Calculated properties

tetragonal InGa2AlP4 (No. 111) by GGA-PBEsol → average volume per atom 21.4 Å³ per atom
tetragonal Pt3Ni2Cd (No. 123) by DFT-LDA → average volume per atom 13.8 Å³ per atom
trigonal Ga2Al2N3P (No. 156) by GGA-PBEsol → elastic stiffness constant C33 286.7 GPa, elastic stiffness constant C44 65.06 GPa, Hill-averaged Poisson ratio 0.280, empirically estimated Vickers hardness 11.56 GPa, longitudinal sound speed in the polycrystalline material 7.622 km s⁻¹, S-wave velocity of the polycrystalline material 4.213 km s⁻¹
BeTe (Fm-3m) by rSCAN → enthalpy of formation 0.10 eV per atom
Ba3Zn2Sb4 (C2/m) by SCAN+rVV10 → average volume per atom 32.9 Å³ per atom
Ir3Si2 (C2/m) by HSE → calculated bandgap 0.00 eV
Cr3Si-type Ta3Pt by DFT-LDA → minimum optical phonon frequency ω_min at the Γ point (imaginary modes negative) 63.76 cm⁻¹
monoclinic IrIn2 (No. 12), +3% biaxial strain parallel to (001) by HSE (remark: doubtful) → E_strained − E_unstrained 15.52 meV/atom
monoclinic SrZrPb2O7 (No. 5) by r2SCAN50 → calculated minimum direct band gap 4.994 eV
monoclinic TaMo3CN (No. 8) by GGA-PBEsol → longitudinal sound speed in the polycrystalline material 6.258 km s⁻¹, S-wave velocity of the polycrystalline material 3.080 km s⁻¹, Debye temperature from elastic constants 445.5 K
orthorhombic copper germanium selenide, -1% biaxial strain parallel to (010) by HSE12s (remark: doubtful) → calculated minimum direct band gap 0.345 eV; vs lab value: unstrained Cu2GeSe3 (Imm2): band gap = 0.78 eV
Al4PAsSb2 (Amm2) by HSE → directionally averaged hole effective mass (harmonic mean) 0.238 m_e
2-manganese tetraphosphide, under biaxial strain of +2% in the (010) plane, other dimensions fixed by GGA-PBEsol → E_strained − E_unstrained 14.44 meV/atom, mean in-plane normal stress in the tension-positive convention 7.751 GPa
HfCo2B2 (I4/mmm) by r²SCAN → average volume per atom 10.0 Å³ per atom
monoclinic Cu4ZnAl (No. 12) by GGA-PBEsol → d_min(Zn–first shell) 2.547 angstrom, d_max from Zn to its first coordination shell 2.666 angstrom
In3AlAs2Bi2 (Fmm2) by PET-OMAD-S (machine-learned potential) → average volume per atom 31.2 Å³ per atom